With GGA-PBEsol, we obtain for a (100)-oriented surface of Ruddlesden–Popper TiLaNaO₄ (5.6 Å thick film) a VBM depth below vacuum of 4.5 eV. Calculations on Ni substituting for Rh (next to 8 Rh and 4 V) in GaRh₆V in P4/mmm (site fraction 1/24) with MACE-MPA-0 (machine-learned potential) yield an energy of substitution of 0.1 eV. Calculations on MnNiCa₃O₆ in R-3c with r2SCAN0 (remark: not the ground state) yield a reflectivity at 589 nm of 10.79 %, an optical constant n at 589 nm of 1.978, a k (589 nm) of 0.000, an optical constant n at 193 nm of 2.708 and a k (193 nm) of 0.434. Calculations on a neutral S vacancy (next to 2 Cd and 4 Pb) in PbCdSTe in Pmm2 (32-atom cell) with HSE yield a computed largest spacing between adjacent energy levels near the Fermi level of 0.326 eV and a computed HOMO-LUMO energy gap ΔE_HL of 0.000 eV. Calculations on a neutral vacant Sb site in RuSbP in Pmn2₁ (24 atoms per supercell) with HSE yield a computed HOMO-LUMO energy gap ΔE_HL of 0.000 eV. With HSE, we obtain for a (100)-oriented surface of InZrSc₂ in I4/mmm (10.9 Å thick film) (remark: doubtful: it includes the strain energy of another functional's geometry) a surface energy γ of 1.4 J/m². With HSE06+D3(BJ), we obtain for zirconium tungstate in P-3m1 a computed bandgap of 4.9 eV. Measurements on ZrW2O8 (P213) find an optical gap of 4.0 eV (at an unstated temperature). Calculations on a (010)-oriented surface of ZnCd₄Te₅ in Cm (4.5 Å thick film) with N12 yield an electron affinity (EA) of 3.1 eV. Calculations on Al substituting for Si in Ni₂TiSi₂ in I4/mmm (Al doping level: 25%) with HSE12 yield a DOS near E_F (about ±0.4 eV) of 0.457 states/eV per atom. Calculations on a (010)-oriented surface of HgCd₂SeTe₂ in Cm (9.0 Å thick film) with HSE yield a surface energy γ of 0.2 J/m². Calculations on Cs substituting for Ba in CaBa₂F₆ in Immm (site fraction 1/8) with r²SCAN yield an energy of substitution of 7.3 eV. With PET-OMAD-S (machine-learned potential), we obtain for a neutral Pt antisite on the Al site in AlPtHf in P31m (27-atom supercell, elemental reference states) an E_f of -0.3 eV. Calculations on La substituting for Sr (next to 6 As and 6 Cu) in Sr3Cu2Fe2As4 in P-3m1 (1 in 9) with GGA-PBEsol yield a DOS near E_F (about ±0.4 eV) of 0.581 states/eV per atom, a spin polarisation of the electronic states near the Fermi level of -36.25 %, a total magnetic moment per cell of 13.35 Bohr magnetons and a highest spin magnetic moment among all atomic sites of 2.136 Bohr magnetons. Calculations on the (001) surface of Ti3CN2 in P4/nmm (12.7 Å film) with PBEsol+DMFT yield a largest lasting magnetic moment of any d shell in the paramagnetic regime of 0.090 Bohr magnetons, a maximum equal-time d-shell moment of 1.456 Bohr magnetons and a mass enhancement factor of 1.159. Calculations on the (110) surface of Sc4PdGa3 in P4/mmm (9.4 Å film) with GGA-PBEsol yield a DOS near E_F (about ±0.2 eV) of 0.761 states/eV per atom. Calculations on Sn₄CuNiCa₂ in Amm2 with GGA-PBEsol yield a ΔE_f of -0.5 eV per atom. Calculations on tungsten with HSE yield a bulk elastic modulus of 332 GPa. As measured, it has a bulk modulus of 308 GPa (bcc). Calculations on a (100)-oriented surface of Al₃Zr₂ in Fdd2 (7.2 Å thick film) with HSE yield a computed bandgap of 0.0 eV. Calculations on a (010)-oriented surface of SnGe₅ in P2₁/m (6.2 Å thick hydrogen-passivated film) with r²SCAN yield a distance between the slab's top and bottom atomic planes, not counting H of 4.229 Å and a d_min (non-H atoms only) of 2.433 Å. With mBEEF, we obtain for Mn₃Nb₂Ti in P4/mmm (remark: doubtful: it includes the strain energy of another functional's geometry) a ΔE_f of -0.1 eV per atom. With vdW-DF, we obtain for the (100) surface of VRh in Cmmm (11.5 Å film) a DOS near E_F (about ±0.2 eV) of 1.218 states/eV per atom. Calculations on a (001)-oriented surface of SnGe₃ in Cmcm (6.3 Å thick hydrogen-passivated film) with r²SCAN yield a surface energy referenced to the bulk and molecular H₂ of 0.349 J/m². Calculations on Sn substituting for In (site 3 of 3) in La3In5 in Cmcm (1 in 20) with r²SCAN yield a cell length a of 10.49 Å, a b-axis length of 8.484 Å, a c-axis lattice parameter of 10.63 Å, an average distance from the dopant site to its 10 nearest neighbors of 3.371 Å and a relative variation of the volume per atom of -0.088 %. Calculations on Zn₂HgS₂Se in P3m1 with GGA-PBEsol yield a minimum optical phonon frequency ω_min at the Γ point (imaginary modes negative) of 31.69 cm^-1. With GGA-PBEsol, we obtain for Ni₂Co₃Rh₂Ir in C2/m a ΔE_f of 0.1 eV per atom. Calculations on VW2Ge3Si3 in I4mm with r²SCAN yield a computed bandgap of 0.0 eV. With LDA, we obtain for a (11-20)-oriented surface of Hg₄CdSe₂Te₃ in R3m (9.0 Å thick film) an electron affinity (EA) of 4.3 eV. Calculations on InScSr in P4/nmm with GGA-PBEsol yield a minimum optical phonon frequency ω_min at the Γ point (imaginary modes negative) of 83.07 cm^-1. With PET-MAD-S 1.6 (machine-learned potential), we obtain for Hf₃Sc₂N₄ in P-3m1 an average volume per atom of 13 Å^3/atom. Calculations on a (100)-oriented surface of AlPt₂ in Pnma (5.4 Å thick film) with r²SCAN yield an average distance from each atom to its closest neighbor of 2.524 Å, a film thickness t from the outermost nuclear positions of 4.807 Å and a shortest interatomic contact of 2.489 Å. Calculations on Ag substituting for Hg (site 2 of 2) in GaHg₂CuS₄ in I-4 (Ag doping level: 10%) with HSE yield a computed largest spacing between adjacent energy levels near the Fermi level of 1.103 eV and a computed HOMO-LUMO energy gap ΔE_HL of 0.000 eV. Calculations on Br substituting for O in α-SnO in P4/nmm (1 in 16) with r²SCAN yield a DOS near E_F (about ±0.4 eV) of 0.108 states/eV per atom.